Computed values

ordered Ge0.5Si0.5O2 [No. 9], (100) plane strained biaxially by -1%
functional: DFT-r2SCAN
lattice constant a: 9.118 Å
lattice constant b: 4.786 Å
lattice constant c: 8.688 Å
density: 3.175 g/cm³
mean distance to the nearest neighbour: 1.631 Å
shortest distance from O to its first shell of neighbours: 1.598 Å

ordered Sn0.25Si1.25Ge0.5C [No. 156], -1.2% uniaxial deformation along [1-100]
functional: PET-OMat-S (machine-learned potential)
volume: 14 Å³/atom

LaLuAl2O6 [No. 121], under an applied pressure of 1.5 GPa
functional: SevenNet-0 (machine-learned potential)
volume: 10 Å³/atom

PtFe6Ge2O9 [No. 121]
functional: PBE+U
formation energy: -1.4 eV/atom

CrNi3 [No. 166], (0001) plane strained biaxially by -2.4%
functional: LDA (VWN)
density of states within about 0.2 eV of the Fermi level: 1.701 states/eV per atom
mean Fermi velocity: 2.236 10⁵ m/s
largest spin moment on one atom: 0.000 μB

RhAuPb4 [I422]
functional: DFT (LDA)
density of states within about 0.2 eV of the Fermi level: 0.517 states/eV per atom

niobium phosphide [No. 109], under an applied pressure of 5 GPa
functional: DFT-PBEsol
remark: without LO-TO splitting
highest zone-center phonon frequency: 402 cm-1
expt.: NbP (I41md) at ambient pressure: highest zone-centre phonon = 391 cm⁻¹ (single crystal, Raman at room temperature)

Ru4HfTiSi4 [P4/mmm]
functional: PET-OMat-S (machine-learned potential)
lowest optical phonon at the zone centre (negative if imaginary): 50.75 cm⁻¹

Zn2Al3 [No. 12]
functional: LAK
density of states within about 0.2 eV of the Fermi level: 0.330 states/eV per atom

GdB3O6 [C2/c]
functional: PET-OMat-S (machine-learned potential)
volume: 10 Å³/atom
expt.: volume = 9.81 Å³/atom (diffraction)

InAuO [No. 28]
functional: rev-vdW-DF2
formation energy: -0.4 eV/atom

NiSi [Pmmn], +0.5% uniaxial strain along [010]
functional: DFT-PBEsol
density of states within about 0.2 eV of the Fermi level: 0.275 states/eV per atom
mean Fermi velocity: 5.901 10⁵ m/s

silver thiophosphate [No. 121]
functional: BLYP+D3(BJ)
remark: without LO-TO splitting
highest zone-center phonon frequency: 472 cm-1

TiSiC2 [No. 156]
functional: LAK
hole mass (harmonic mean over directions): 1.782 m_e

PbMg2SeTe2 [No. 44], +1% uniaxial deformation along [010]
functional: BLYP+D3
volume: 35 Å³/atom

Zr2CoSi2 [No. 12]
functional: DFT-PBE
calculated gap between filled and empty bands at the mesh's k-points, which can be wider than the band gap (0 if under 0.1 eV): 0.00 eV

chromium(II) iodide [No. 4], (010) plane strained biaxially by +4.5%
functional: SCAN
remark: doubtful
mean electron effective mass: 1.39 m_e

B2 IrAl [Pm-3m]
functional: vdW-DF-cx
volume: 14 Å³/atom

ordered Hg0.5Zn0.5SnO3 [No. 146], (0001) plane strained biaxially by +2.4%
functional: TASK
mean electron effective mass: 0.20 m_e

ordered PbS0.125Se0.875 [No. 47]
functional: r2SCAN+rVV10
remark: doubtful
hole mass (harmonic mean over directions): 0.124 m_e

TiSeTe, two-dimensional crystal
functional: DFT-PBE
remark: doubtful
electron affinity: 5.2 eV

ordered Hg0.5Zn0.5Se [No. 164]
functional: rev-vdW-DF2
remark: without LO-TO splitting
highest zone-center phonon frequency: 183 cm-1

CsF [F-43m]
functional: PET-OMat-S+D3(BJ) (machine-learned potential)
elastic Debye temperature: 77.84 K
expt.: CsF (Fm-3m): Debye temperature = 245 K

RuNi2Ge [Fm-3m]
functional: MACE-MPA-0 (machine-learned potential)
volume: 13 Å³/atom

arsenic triselenide, two-dimensional crystal, fixed Sb2Se3 cell
functional: rSCAN
electron affinity: 5.3 eV

In5BN6 [No. 157]
functional: PET-OMat-S (machine-learned potential)
volume: 14 Å³/atom

Y3ScSi6N8O6 [No. 8], +1% uniaxial deformation along [100], cell otherwise fixed
functional: SevenNet-0 (machine-learned potential)
energy relative to the unstrained cell: 1.005 meV/atom
uniaxial stress, positive in tension: 2.689 GPa

FeCo2NiB4 [Amm2], -1.2% uniaxial strain along [001]
functional: DFT-PBEsol
longest distance from Fe to its first shell of neighbours: 2.105 Å
mean transverse strain: 0.391 %

AuFeC2O6 [No. 148]
functional: MACE-MPA-0 (machine-learned potential)
remark: not the ground state; doubtful: it relaxed to a cell whose proportions differ from the given one's by over 8%
elastic constant C11: 156.1 GPa
elastic constant C12: 89.74 GPa
elastic constant C13: 78.64 GPa
elastic constant C33: 98.42 GPa
elastic constant C44: -3.80 GPa

Cd2SSe [P4/mmm]
functional: r2SCAN+rVV10
remark: doubtful: it includes the strain energy of another functional's geometry
formation energy: -0.7 eV/atom

ordered BaHf0.5Zr0.5O3 [No. 123]
functional: DFT-r2SCAN
volume: 15 Å³/atom

beta-molybdenum disilicide, +1.6% uniaxial deformation along [1-100]
functional: DFT-PBEsol
lattice constant a: 4.629 Å
lattice constant c: 6.543 Å
density: 6.296 g/cm³
mean distance to the nearest neighbour: 2.547 Å
shortest distance from Mo to its first shell of neighbours: 2.557 Å
longest distance from Mo to its first shell of neighbours: 2.708 Å
expt.: unstrained MoSi2 (β, CrSi2 type, P6222): a = 4.596, c = 6.55 Å, density = 6.32 g/cm³